{"compound": "GeSi4C", "space_group": "Imm2, orthorhombic", "system": "lattice parameters set to SnSi4C values", "method": "r2SCAN", "softest optical mode frequency at q = 0 (negative if unstable) [cm⁻¹]": 129.8}
{"compound": "ZrMgNa2Se4", "space_group": "P2/m, monoclinic", "method": "rSCAN", "effective mass of electrons [m_e]": 0.51}
{"compound": "Cd4S3O", "space_group": "P-43m, cubic", "method": "HSE06", "remark": "doubtful: it includes the strain energy of another functional's geometry", "formation energy [eV atom⁻¹]": -0.77}
{"compound": "LiZrBi", "space_group": "P4/nmm", "method": "N12", "calculated E_gap [eV]": 0.00}
{"compound": "ordered Tl2Sb0.5As0.5Bi", "space_group": "I-4, tetragonal", "method": "WC", "electronic density of states near the Fermi level (within about 0.2 eV) [states/eV per atom]": 0.178}
{"compound": "AgAuBa2As2", "space_group": "Amm2, orthorhombic", "method": "PET-MAD-S 1.6 (machine-learned potential)", "atomic volume [A^3/atom]": 27.6}
{"compound": "delafossite CuYO2", "space_group": "R-3m, rhombohedral", "system": "-2% [11-20] uniaxial strain", "method": "HISS", "calculated E_gap [eV]": 4.44, "expt.": "unstrained CuYO2 (phase not stated): optical gap 3.5 eV"}
{"compound": "LaSrSbS", "space_group": "R3m, rhombohedral", "method": "r2SCAN", "calculated minimum direct band gap [eV]": 0.931}
{"compound": "Hg2Cd3MgTe6", "space_group": "P3m1, trigonal", "method": "MACE-MPA-0 (machine-learned potential)", "remark": "without LO-TO splitting", "ω_max(Γ) [cm⁻¹]": 236}
{"compound": "Sc2N", "space_group": "I41/amd, tetragonal", "method": "r2SCAN", "formation energy [eV atom⁻¹]": -1.42}
{"compound": "SnAgLaSr", "space_group": "F-43m, cubic", "method": "PBEsol", "elastic stiffness constant C44 [GPa]": 27.00, "Poisson's ratio ν_H in the Hill approximation": 0.293, "v_L (polycrystal) [km s⁻¹]": 3.491, "polycrystalline transverse sound velocity [km s⁻¹]": 1.889, "Debye temperature from elastic constants [K]": 204.2}
{"compound": "Cu2ThK2S4", "space_group": "C2/m, monoclinic", "system": "under an applied pressure of 1.5 GPa", "method": "HISS", "calculated E_gap [eV]": 2.31, "expt.": "Cu2ThK2S4 (C2/m) at ambient pressure: band gap 2.17 eV (optical measurement)"}
{"compound": "fluorite CaF2", "system": "-0.75% [111] uniaxial strain", "method": "evGW0@r2SCAN", "calculated E_gap [eV]": 11.27, "expt.": "unstrained CaF2 (Fm-3m): band gap 12.6 eV"}
{"compound": "Mg2Cd2ZnTe5", "space_group": "R3m", "method": "PBEsol", "calculated E_gap [eV]": 1.04}
{"compound": "Ca3As2P", "space_group": "P-62m", "method": "rVV10", "electronic density of states near the Fermi level (within about 0.4 eV) [states/eV per atom]": 0.089}
{"compound": "ordered AlP0.25As0.5Sb0.25", "space_group": "P-42m, tetragonal", "method": "PBEsol", "atomic volume [A^3/atom]": 23.7}
{"compound": "HSbS2", "space_group": "C2/m, monoclinic", "system": "under biaxial strain of +1.6% in the (010) plane", "method": "r2SCAN+D3(BJ)", "energy relative to the unstrained structure [meV/atom]": 1.285, "avg. in-plane stress (+ = tension) [GPa]": 0.582}
{"compound": "MoZnO4", "space_group": "P21/c, monoclinic", "method": "PBEsol", "formation energy [eV atom⁻¹]": -1.82, "expt.": "MoZnO4 (P-1): formation enthalpy -1139.7 kJ/mol"}
{"compound": "HfSc2PbO6", "space_group": "R3, rhombohedral", "method": "r2SCAN", "remark": "without LO-TO splitting", "ω_max(Γ) [cm⁻¹]": 670}
{"compound": "GaAuPd4P", "space_group": "P4/mmm, tetragonal", "method": "HSE06", "formation energy [eV atom⁻¹]": -0.62}
{"compound": "Si", "space_group": "P-62m, hexagonal", "method": "LAK", "electronic density of states near the Fermi level (within about 0.2 eV) [states/eV per atom]": 0.410}
{"compound": "Zr2HfLuN", "space_group": "P4/mmm, tetragonal", "method": "LDA", "electronic density of states near the Fermi level (within about 0.2 eV) [states/eV per atom]": 0.953}
{"compound": "IrYH6", "space_group": "R-3m, rhombohedral", "method": "PBEsol", "formation energy [eV atom⁻¹]": -0.51}
{"compound": "Cu2AgAsTe4", "space_group": "Pmn21, orthorhombic", "method": "PBEsol", "formation energy [eV atom⁻¹]": 0.03}